First-principles data

At the HSE06 level, Tl2Pb2NpO6 (C2/m) shows a computed band gap of 2.86 eV.
At the r2SCAN+U+rVV10 level, Cl6 Mn1 Rb1 Tl2 (P2_1/c) shows a computed band gap of 0.69 eV.
According to HSE06, Cs1 Hg2 Pb2 Rb3 (Pm) has a computed band gap of 0.50 eV.
At the HSE06 level, Pt1 Sn1 Te1 (Pca2_1) shows a computed band gap of 0.17 eV.
At the HSE06 level, Bi2 Cu2 O2 Se1 Te1 (P4mm) shows a computed band gap of 0.53 eV.
At the HSE06 level, Mn2 S3 (C2/m) shows a computed band gap of 0.00 eV.
At the HSE06 level, Cr1 Hf3 Li4 S8 (R-3m) shows a computed band gap of 0.00 eV.
At the HSE06 level, F3 Sb1 (P2_12_12_1) shows a computed band gap of 6.06 eV. In experiments on F3 Sb1 (Ama2), the optical gap is 4.3 eV (UV-vis-NIR absorption edge).